Q: What does MACE-MPA-0 (machine-learned potential) give for AuAlSeS [Cm]?
A: The volume is 21.6 Å³ per atom.

Task: estimate the GGA-PBEsol result for the (110) face of MgAg2TeSe4 [Imma] (film 13.9 angstroms in thickness).
Answer: work function 4.86 eV

Task: estimate the r²SCAN+rVV10 result for the (110) surface of Mn2FeSn [F-43m] (4.2 Å film).
Answer: work function 4.25 eV

Q: What does DFT-LDA give for MgBe3Ge4P8 [C2]?
A: The formation energy is -0.26 eV per atom.

Q: What does rev-vdW-DF2 give for ThCr2Si2-type BaRu2As2 [I4/mmm]?
A: The calculated band gap is 0.00 eV.
Experiment gives it a band gap of 0 eV (metallic, no gap).

Task: estimate the PBEsol+DMFT result for the (100) face of Co4Zn [I4/m] (film 8.3 angstroms in thickness).
Answer: largest lasting moment of a d shell in the paramagnet 1.590 μB, largest instantaneous moment of a d shell 1.856 μB and mass enhancement of the quasiparticles 3.482

Task: estimate the DFT-LDA result for a germanium-for-antimony substitution in SbTeSe [C2/m] (1 of 12 replaced).
Answer: calculated gap between filled and empty levels 0.000 eV

Task: estimate the r²SCAN result for a hafnium-for-niobium substitution in K2TaNbO6 [I4mm] (1 of 4 replaced) (remark: doubtful: the moment doesn't fit the electron count, so bands are partly filled on this k-mesh).
Answer: net spin moment of the cell 0.756 μB and largest spin moment on one atom 0.047 μB